Computed values

| compound | symmetry | system | functional | remark | result | experimental value |
|---|---|---|---|---|---|---|
| cinnabar-type HgTe | - | uniaxially strained by -3.6% along [0001], zero transverse strain | HSE | - | calculated energy gap 1.14 eV | unstrained HgTe (F-43m): band gap = 0 eV (a semimetal, at an unstated temperature) |
| ZrIr7 | Fm-3m | -1% uniaxial strain along [110] | GFN1-xTB (tight binding) | - | total energy per atom referenced to zero strain 1.281 meV per atom; σ (uniaxial, tension positive) -2.747 GPa | - |
| LiTaO2 | P6_3/mmc, no. 194 | - | HSE | - | calculated direct band gap 2.561 eV | - |
| Hf2Zr2S7Se | P3m1 | +2% uniaxial strain along [0001] | mTASK | - | hole effective mass mh* harmonically averaged over directions 0.368 m_e | - |
| ordered InBr0.8I0.2 | C2/m, no. 12 | applied [001]–[010] shear of +3.6% | HSE | - | calculated direct band gap 1.770 eV | - |
| HfTiSSe2Te | Pm, no. 6 | - | rev-vdW-DF2 | doubtful: the cell's symmetry or starting geometry may have kept it from a lower structure | density of electronic states g(E) within roughly 0.2 eV on either side of the Fermi level 0.264 states/eV per atom | - |
| Co5AlCu | I4mm, no. 107 | biaxially strained by -0.8% in the (001) plane | GGA-PBEsol | - | magnetic moment 0.92 μB per atom | - |
| Cd4S2SeTe | I-42m | - | GGA-PBEsol | - | ΔHf -0.53 eV/atom | - |
| YCrFeCoC | Pmmm, no. 47 | biaxially strained by -3% in the (001) plane | DFT-LDA | - | cell volume per atom 11.1 Å^3/atom | - |
| TiNbGe2Si2 | C2 | -1.6% uniaxial strain along [010] | optB88-vdW | - | density of electronic states g(E) within roughly 0.2 eV on either side of the Fermi level 0.332 states/eV per atom; total energy per atom referenced to zero strain 2.719 meV per atom; σ (uniaxial, tension positive) -3.647 GPa | - |
| Sr2Al2O5 | Immm | - | DFT-LDA | - | effective mass of electrons 0.48 m_e | - |
| WCo4Al | F-43m, no. 216 | - | MACE-MPA-0 (machine-learned potential) | without LO-TO splitting | top zone-centre optical mode 334 cm-1 | - |
| Sr2GaTe4 | P2_1/m, no. 11 | - | optB88-vdW | - | density of electronic states g(E) within roughly 0.4 eV on either side of the Fermi level 0.093 states/eV per atom | - |
| BiNbO4 | Cmc21 | -1.5% biaxial strain in the (001) plane | GGA-PBEsol | doubtful | effective mass of electrons 0.74 m_e | - |
| Co2PtNi | P4/mmm, no. 123 | biaxially strained by -0.8% in the (001) plane | GGA-PBEsol | - | relative change in the (001) interplanar spacing 0.829 % | - |
| Rb3PoF | Pm-3m, no. 221 | - | B1WC | - | cell volume per atom 33.9 Å^3/atom | - |